Simulation summary

DFT (r2SCAN) run on D019 Co₃Pt, (101̄0) slab finished: surface energy per unit area = 2.09 J/m^2
DFT (r2SCAN) run on GaSiO3 (I41/a), (110) surface finished: E_vac − E_VBM = 5.86 eV
r2SCAN, of the electrons alone, at long wavelengths run on Ba2HgI6 (P21/c) finished: optical anisotropy Δn = 0.152, index of refraction (n) = 2.142
DFT (r2SCAN) run on cubic TaW₇ (Im3̄m, no. 229), (1 1 0) slab finished: surface energy per unit area = 3.47 J/m^2
hybrid DFT (HSE06) run on monoclinic Mg₃WO₆ (P2₁/c, no. 14) finished: calculated band gap = 4.74 eV
r2SCAN+rVV10 run on HfGeO3 (R-3), (0001) surface finished: E_vac − E_VBM = 5.83 eV
r2SCAN+U run on CaCu2O4 (I41/a) finished: E_f = -1.48 eV/atom
phonons at Γ and the response to a field (r2SCAN+rVV10) run on Cu2InAlSe4 (I-4) finished: static relative permittivity supplied to AMSET = 10.8, effective polar phonon energy = 28 meV
hybrid DFT (HSE06) run on monoclinic AgPtO₂ (P2/m, no. 10) finished: E_f = -0.34 eV/atom
DFT (r2SCAN) run on hexagonal ordered Hf₀.₅Ti₀.₅N (P6₃/mmc, no. 194) finished: crystal density = 10.04 g cm⁻³, decomposition energy (negative if stable) = 54 meV per atom, cohesion energy = 7.06 eV/atom, DOS at EF = 0.26 per eV per atom
r2SCAN+rVV10 run on orthorhombic ordered Mg₀.₂₅Cd₀.₇₅Te (Amm2, no. 38) finished: highest principal lattice thermal conductivity (LTC) at 300 K from an r2SCAN phonon BTE calculation = 4.15 W/m-K
DFT (r2SCAN) run on rhombohedral ScTi₄N₅ (R3̄m, no. 166), spin-orbit: if heavy finished: logarithmic average phonon frequency ω_log in r2SCAN, including any spin-orbit correction = 34.2 meV, intrinsic London penetration depth from r²SCAN, with any correction for spin-orbit coupling = 46 nm, intrinsic coherence length ξ0 (r²SCAN, SOC-corrected where applicable) = 53 nm, r2SCAN Fermi-surface spread of the superconducting gap Δk, including any spin-orbit correction = 36 %, electron–phonon coupling constant times mean square phonon energy (r2SCAN, including any spin–orbit correction) = 1196 meV²
DFT (r2SCAN) run on monoclinic V₅C₂ (C2/m, no. 12), (1 1 1̄) slab finished: E_vac − EF = 3.49 eV
r2SCAN+U with the gap of HSE06, with independent particles run on rhombohedral V₃MoO₆ (R3, no. 146) finished: film k at 365 nm = 0.60, film n at 365 nm = 2.52
DFT (r2SCAN) run on tetragonal MgZn₂BeO₄ (I4̄2m, no. 121) finished: E_f = -2.23 eV/atom
G0W0@r2SCAN, before the exciton run on tetragonal KGaTe₂ (I4̄2d, no. 122) finished: calculated G₀W₀ quasiparticle gap (excitonic effects neglected) = 2.53 eV
HSE06, on the structure from r2SCAN run on La3Sc2Ga3O12 (Ia-3d) finished: ε∞ (HSE06) = 3.77
r2SCAN+rVV10 run on tetragonal BaRu₄Sn₆ (I4̄2m, no. 121) finished: crystal density = 8.69 g cm⁻³, decomposition energy (negative if stable) = 40 meV per atom, cohesion energy = 4.76 eV/atom, DOS at EF = 0.53 per eV per atom
DFT (PBEsol) run on zirconium carbosulfide MAX phase, (101̄0) slab finished: surface energy per unit area = 1.94 J/m^2
r2SCAN+rVV10 run on FeCo6 (R-3) finished: atomic volume = 10.8 A^3/atom
DFT (r2SCAN) run on NaNb2O4(AsO4) (P21/c) finished: modulus of elasticity in shear = 41 GPa, elastic modulus (E) = 103 GPa
DFT (r2SCAN) run on MgCuSb (Pnma) finished: atomic volume = 19.6 A^3/atom; vs expt.: MgCuSb (F-43m): volume 19.55 Å³/atom (diffraction)
r2SCAN+rVV10 run on monoclinic ZnAl₂Se₂S₂ (C2, no. 5) finished: modulus of elasticity in shear = 30 GPa, elastic modulus (E) = 75 GPa
Boltzmann equation in r2SCAN run on orthorhombic RaTa₂O₆ (Cmcm, no. 63) finished: off-diagonal share of the lattice thermal conductivity at 300 K from r2SCAN Boltzmann transport = 31.41 %, κph anisotropy ratio (max/min, 300 K, r2SCAN-BTE) = 3.96, smallest principal value of the lattice thermal conductivity tensor at 300 K from the Boltzmann transport equation with r²SCAN = 1.21 W/m-K, average phonon broadening relative to mode frequency at 300 K from the BTE with the r2SCAN functional = 4.41 %, avg. lattice thermal conductivity (LTC) at 300 K with the r2SCAN meta-GGA = 2.41 W/m-K
DD-RSH-CAM with spin-orbit coupling run on tetragonal ordered Mg₀.₂₅Cd₀.₂₅Zn₀.₅Te (I4̄2m, no. 121) finished: calculated band gap = 2.38 eV
hybrid DFT (HSE06) run on orthorhombic Ca₅Sn₂As₆ (Pbam, no. 55) finished: calculated band gap = 0.80 eV
hybrid DFT (HSE06) run on orthorhombic silver metasilicate (Cmc2₁, no. 36) finished: calculated direct gap Eg^dir = 2.01 eV
r2SCAN+U run on rhombohedral Zn₃Cr₃O₈ (R3̄m, no. 166) finished: net magnetization = 0.57 μB/atom
DFT (r2SCAN) run on orthorhombic RbCuO₂ (Cmcm, no. 63) finished: net magnetization = 0.00 μB/atom
DFT (r2SCAN) run on GaAlN2 (Pna21), (120) surface finished: surface energy per unit area = 2.13 J/m^2
HSE06+D3 run on CuCdAuSiTe4 (I-4) finished: calculated band gap = 1.08 eV
Boltzmann equation in r2SCAN+U run on triclinic Ca₃Mg₂Fe(CO₃)₆ (P1̄, no. 2) finished: average frequency-normalised phonon broadening at 300 K from r2SCAN+U Boltzmann transport calculations = 2.03 %